1. rock-salt PbTe [Fm-3m], (001) surface, 16.4 Å film: GGA-PBE IP 4.63 eV [measured: PbTe (Fm-3m): ionisation energy 5 eV (sum of gap and electron affinity)]
2. CuZn [R-3m], (10-10) surface, 6.0 Å film: GGA-PBEsol work function 4.53 eV
3. ordered Ta0.5Nb0.5As2 [Cm], (010) surface, thickness t = 10.1 Å: GGA-PBEsol γ_surf 1.82 J m-2
4. Cd6Se2STe3 [P31m]: GGA-PBEsol calculated density 5.670 g/cm³, mean nearest-neighbour (NN) spacing 2.633 Å, a-axis lattice constant 7.640 Å, lattice parameter c 7.225 Å, mean S–neighbor distance (4 nearest neighbors) 2.564 Å, mean Se–neighbor distance (4 nearest neighbors) 2.675 Å
5. Mo2SSe3 [Pmn21], sheet, 2 layers: r2SCAN+D3(BJ) mean nearest-neighbour (NN) spacing 2.464 Å, thickness d from the bottommost to the topmost atom 9.843 Å, average interlayer distance d 6.475 Å
6. PdCd3 [Pm-3m], neutral native cadmium interstitial, Pd-rich environment, 32 atoms per supercell: vdW-DF-cx (remark: doubtful: it includes the strain energy of another functional's geometry) defect formation energy 3.40 eV
7. vacancy-ordered double perovskite Cs2TeCl6: HSE06 hybrid DFT computed band gap 3.58 eV [measured: optical gap 3.15 eV (powder, 300 K, UV-vis absorption)]
8. Cd2MgSeTe2 [P3m1]: GGA-PBE computed band gap 0.50 eV
9. SnGe7Si4 [P3m1], neutral germanium monovacancy (site 2 of 7), supercell size: 36 atoms, reference: pure elements: r2SCAN meta-GGA (remark: doubtful: it includes the strain energy of another functional's geometry) defect formation energy 1.03 eV
10. VPtSi [F-43m]: GGA-PBE magnetization M 0.33 μ_B/atom
11. GeSiS2Se2 [P1]: r2SCAN meta-GGA computed maximum gap around the Fermi energy 2.036 eV, computed HOMO-LUMO gap 2.036 eV
12. ordered Mg0.5Zn0.5O [R-3m], (10-10) surface, thickness t = 3.5 Å: PBE0@PBE computed band gap 3.85 eV [measured: Mg0.5Zn0.5O (alloy): band gap 4.5 eV (film)]
13. W3GeSi5 [Fmm2], (010) surface, thickness t = 13.7 Å: GGA-PBEsol γ_surf 2.60 J m-2
14. pyrite-type RuO2, (001) surface, thickness t = 7.2 Å: RPBE work function 4.75 eV [measured: RuO2 (P42/mnm): work function 5 eV]
15. AgSe [F-43m], lithium replacing silver, 1 of 16 replaced: r2SCAN+D3(BJ) substitution energy -1.55 eV
16. InP, (110) film, about 10 Å thick: HSE06@PBE IP 5.56 eV
17. B11 TiAg [P4/nmm], In substituting for Ag, 25% In: r2SCAN meta-GGA density of electronic states g(E) within roughly 0.4 eV on either side of the Fermi level 0.604 states/eV per atom
18. FeCo2 [I4/mmm], (001) surface, thickness t = 21.3 Å: DFT-LDA (remark: doubtful: it includes the strain energy of another functional's geometry) γ_surf 3.33 J m-2
19. orthorhombic ZnGeN2 [Pna21], (100) surface, 10.9 Å film: GGA-PBEsol IP 5.55 eV
20. η-MgZn2, (10-10) surface, thickness t = 4.5 Å: r2SCAN meta-GGA density of electronic states g(E) within roughly 0.2 eV on either side of the Fermi level 0.278 states/eV per atom
21. ThAg2 [P6/mmm]: GGA-PBEsol formation enthalpy -0.18 eV per atom
22. CoNi3Si8 [Pm-3m], aluminum replacing silicon, 1 of 16 replaced: revPBE (remark: doubtful: it includes the strain energy of another functional's geometry) substitution energy -0.55 eV
23. YScN2 [P4/mmm], (110) surface, 11.7 Å film: PW91 (remark: doubtful: it includes the strain energy of another functional's geometry) γ_surf 0.87 J m-2
24. LiNiP [P4/nmm], (100) surface, thickness t = 9.3 Å: PET-OMat-S (machine-learned potential) γ_surf 0.89 J m-2
25. CuPt-type In0.5Al0.5P, (11-20) surface, thickness t = 16.2 Å: rVV10 IP 5.48 eV
26. ordered MgS0.25Se0.75 [P-6m2], (11-20) surface, thickness t = 11.1 Å: r2SCAN meta-GGA mean nearest-neighbour (NN) spacing 2.527 Å, film thickness t from the outermost nuclear positions 9.266 Å, minimum atomic pair distance r_min 2.434 Å
27. ZrTa4C5 [C2/m], molybdenum replacing tantalum (site 2 of 2), 1 of 12 replaced: GGA-PBE (remark: doubtful: it includes the strain energy of another functional's geometry) substitution energy 1.49 eV
28. Si2N2O [Cmc21], Ge substituting for N, 1 in 16: GGA-PBEsol (remark: doubtful: it includes the strain energy of another functional's geometry) substitution energy 6.92 eV
29. AlCu [R-3m], (11-20) surface, 8.3 Å film: GGA-PBEsol density of electronic states g(E) within roughly 0.2 eV on either side of the Fermi level 0.442 states/eV per atom
30. tetragonal SnP: PW91 density of electronic states g(E) within roughly 0.2 eV on either side of the Fermi level 0.261 states/eV per atom, mean Fermi velocity ⟨vF⟩ 13.04 10⁵ m/s
31. Ta2O5 [Cmmm], (110) surface, 11.0 Å film: PBE0@PBE electron affinity (EA) 3.10 eV [measured: Ta2O5 (phase not stated): electron affinity 3.2 eV]
32. 1T-PtSe2, 2D sheet, number of layers: 1: GGA-PBE electron affinity (EA) 4.30 eV